When CaMoO4 (I41/a) is measured, the band gap is 3.79 eV (tetragonal scheelite, powder, UV-vis diffuse reflectance). With LDA, we obtain for scheelite-type CaMoO4 (I4_1/a) a calculated band gap of 3.29 eV.
Calculations on TiTa (Pmmn) with r²SCAN yield a calculated band gap of 0.00 eV.
Calculations on monoclinic CoCr2Ir2Ni (Pm) (1 + 1 superlattice) with PBEsol yield a calculated band gap of 0.00 eV.
With HSE06, we obtain for orthorhombic GaNZr3 (Cmcm) a calculated band gap of 0.00 eV.
With optPBE-vdW, we obtain for cubic CdFe3 (Pm-3n) a calculated band gap of 0.00 eV.
With HSE06+D3, we obtain for a two-dimensional (2D) nanosheet of HISeZr (two layers, turned 180°, Se over I) a calculated band gap of 0.90 eV.
Calculations on cubic Ni6SbSn (Fm-3m) (1 + 1 superlattice) with PBEsol+DMFT yield a calculated band gap of 0.00 eV.
Calculations on a two-dimensional (2D) nanosheet of Bi2Po2S (two layers, parallel, Po over Po) with HSE06+D3 yield a calculated band gap of 0.84 eV.
Calculations on Ti3InN (Pm-3m) with r²SCAN-L yield a calculated band gap of 0.00 eV.
Calculations on Cs3RbK2Bi2 (P3m1) with HSE06 yield a calculated band gap of 0.41 eV.
Calculations on orthorhombic Au2CoCu2In2Ni (Pmmm) (2 + 2 superlattice) with HSE06 (remark: not the ground state) yield a calculated band gap of 0.00 eV.
With PBEsol, we obtain for orthorhombic ordered Hf0.5Ti0.5Nb2 (Amm2) (1 + 1 superlattice) a calculated band gap of 0.00 eV.
With HSE06, we obtain for rhombohedral ordered Zn0.5Cd0.5TiO3 (R3) (1 + 1 superlattice) a calculated band gap of 4.48 eV.
As measured, NbSe2 (trigonal prismatic polymorph) has a band gap of 0 eV (a metal, no gap). Calculations on 3R-NbSe2 with HSE06+D3(BJ) yield a calculated band gap of 0.00 eV.
Calculations on ζ-C3Ta4 with HSE06 yield a calculated band gap of 0.00 eV.
With HSE06, we obtain for BeCu2SiSe2S2 (Amm2) (3 + 3 superlattice) (remark: doubtful: the cells may differ in a second way, such as a distortion that only some of them made, so their differences needn't come from the stated change) a calculated band gap of 0.57 eV.